crystal, space group, system, functional, remark, result, experiment
K6Li5TlBa5Zn6GeF36, Cm, "neutral Zn vacancy, Zn-rich", DFT (r2SCAN), -, formation energy E_f 0.27 eV, -
rhombohedral yttrium oxide fluoride, "R3̄m, no. 166", -, hybrid DFT (HSE06), -, calculated lowest direct bandgap 6.64 eV, band gap 7.2 eV (powder)
AlSiCN, "P3m1, no. 156", -, DFT (r2SCAN), -, rigidity modulus 157 GPa; tensile modulus 380 GPa, -
CoCrP(112̄1) slab, "P6̄2m, no. 189", -, RPBE, -, nitrogen adsorption energy calculated with the RPBE functional -0.15 eV, -
Mg₂BaAsN, "Cmcm, no. 63", -, DFT (r2SCAN), -, V/N 20.9 Å^3/atom, -
In₃Dy₄TlSe₈, "R3̄m, no. 166", -, hybrid DFT (HSE06), 4f levels left out, calculated energy gap 1.24 eV, -
bayerite alumina trihydrate, "P2₁/c, no. 14", -, r2SCAN+D4, -, heat of formation -1.90 eV per atom, "Al(OH)3 (gibbsite, P21/c): formation enthalpy -1.901 eV/atom (298 K)"
Ti₁₄Na₃N₁₈, "P3̄1m, no. 162", -, DFT (r2SCAN), -, net magnetic moment μ 0.00 μB per atom, -